{"compound": "lonsdaleite (carbon)", "method": "PET-OMAD-S (machine-learned potential)", "atomic volume [Å3/atom]": 5.6, "measured": "volume = 5.66 Å³/atom (diffraction)"}
{"compound": "ScAuSn", "space_group": "P63/mmc, no. 194", "method": "DFT (LDA)", "remark": "doubtful: it includes the strain energy of another functional's geometry", "formation enthalpy [eV per atom]": -0.68}
{"compound": "sulvanite-type copper vanadium selenide", "method": "WC", "calculated band gap [eV]": 0.82}
{"compound": "zinc-blende ZnS", "space_group": "F-43m", "system": "+2% biaxial strain in the (001) plane", "method": "GW (G0W0 from PBE)", "calculated minimum direct energy gap [eV]": 3.215, "measured": "ZnS (sphalerite, F-43m): band gap = 3.8 eV (p-type)"}
{"compound": "fluorite-type LuH2", "space_group": "Fm-3m", "system": "+1.5% biaxial strain in the (001) plane", "method": "vdW-DF-cx", "atomic volume [Å3/atom]": 10.4, "measured": "unstrained LuH2 (Fm-3m): volume = 10.62 Å³/atom (diffraction)"}
{"compound": "antifluorite sodium telluride", "system": "2 GPa", "method": "PBEsol on HSE06 bands + spin-orbit coupling", "directionally averaged electron mobility at room temperature [cm²/Vs]": 166.4}
{"compound": "MgZnTe2", "space_group": "P-4m2", "method": "PBE0", "calculated band gap [eV]": 3.23}
{"compound": "BaPbSe2", "space_group": "P4/mmm", "method": "DFT (PBEsol)", "Debye temperature Θ_D from the average sound velocity [K]": 194.9}
{"compound": "ordered AlAs0.5Sb0.5", "space_group": "P-4m2, no. 115", "system": "+2.4% [001] uniaxial strain", "method": "DFT (PBEsol)", "strain averaged over the two transverse directions [%]": -0.775}
{"compound": "wurtzite beryllia", "system": "12 GPa", "method": "DFT (LDA)", "orientationally averaged effective hole mass (harmonic average) [m0]": 1.055}
{"compound": "rock-salt NaCl", "system": "6 GPa", "method": "DFT (PBEsol)", "unit-cell parameter a [Å]": 5.309, "ρ [g cm⁻³]": 2.594, "mean nearest-neighbour (NN) spacing [Å]": 2.655, "minimum first-shell coordination distance d_min of Na [Å]": 2.655, "maximum first-shell bond length around sodium [Å]": 2.655, "volume change [%]": -14.28, "measured": "NaCl (Fm-3m) at ambient pressure: density = 2.164 g/cm³ (from X-ray lattice constant); NaCl (cubic, Fm-3m) at ambient pressure: a = 5.64 Å"}
{"compound": "palladium", "space_group": "Fm-3m, no. 225", "system": "under biaxial strain of +1.5% in the (001) plane", "method": "PET-MAD-S 1.6 (machine-learned potential)", "atomic volume [Å3/atom]": 15.0, "measured": "unstrained Pd (Fm-3m): volume = 14.75 Å³/atom (diffraction)"}
{"compound": "hexagonal close-packed titanium", "system": "3 GPa", "method": "DFT (PBEsol)", "unit-cell parameter a [Å]": 2.878, "c lattice constant [Å]": 4.551, "ρ [g cm⁻³]": 4.869, "mean nearest-neighbour (NN) spacing [Å]": 2.818, "minimum first-shell coordination distance d_min of Ti [Å]": 2.818, "maximum first-shell bond length around titanium [Å]": 2.878, "measured": "Ti (P63/mmc) at ambient pressure: a = 2.95, c = 4.686 Å, density = 4.5 g/cm³ (298 K)"}
{"compound": "cadmium(II) chloride", "space_group": "R-3m, no. 166", "method": "HSE06@PBE", "calculated minimum direct energy gap [eV]": 4.914, "measured": "band gap = 6.4 eV (single crystal, near-normal-incidence reflectance)"}
{"compound": "orthorhombic calcium chloride", "space_group": "Pnnm, no. 58", "method": "DFT (PBEsol)", "unit-cell parameter a [Å]": 6.201, "unit-cell edge length b [Å]": 6.418, "c lattice constant [Å]": 4.129, "ρ [g cm⁻³]": 2.243, "mean nearest-neighbour (NN) spacing [Å]": 2.720, "measured": "a = 6.24, c = 4.2 Å (on the paper's own axes), density = 2.1 g/cm³ (298 K)"}
{"compound": "ZrWGe2", "space_group": "P-6m2", "method": "DFT (PBEsol)", "minimum optical phonon frequency ω_min at the Γ point (imaginary modes negative) [cm-1]": 132.4}